First-principles data

compound & symmetry & case & functional & result & experiment \\
\hline
anti-CdI2-type Ta₂C & - & - & PBEsol & lattice constant a 3.095 Å; lattice constant c 4.921 Å; density 15.21 g/cm³; mean distance to the nearest neighbour 2.178 Å & a = 3.105, c = 4.944 Å (hcp), density = 15.1 g/cm³ (298 K) \\
NaInO₂ & R3̄m, No. 166 & - & PBEsol & computed band gap 2.0 eV & band gap = 3.9 eV (rhombohedral delafossite, powder, diffuse reflectance spectroscopy) \\
ZrNbC & R3m, No. 160 & at the lattice parameters of TiNbC & optB88-vdW & density of states within about 0.2 eV of the Fermi level 0.642 states/eV per atom; mean Fermi velocity 3.998 10⁵ m/s & - \\
HfWAlC & P6̄m2, No. 187 & - & PET-OMAD-S (machine-learned potential) & volume 14 Å³/atom & - \\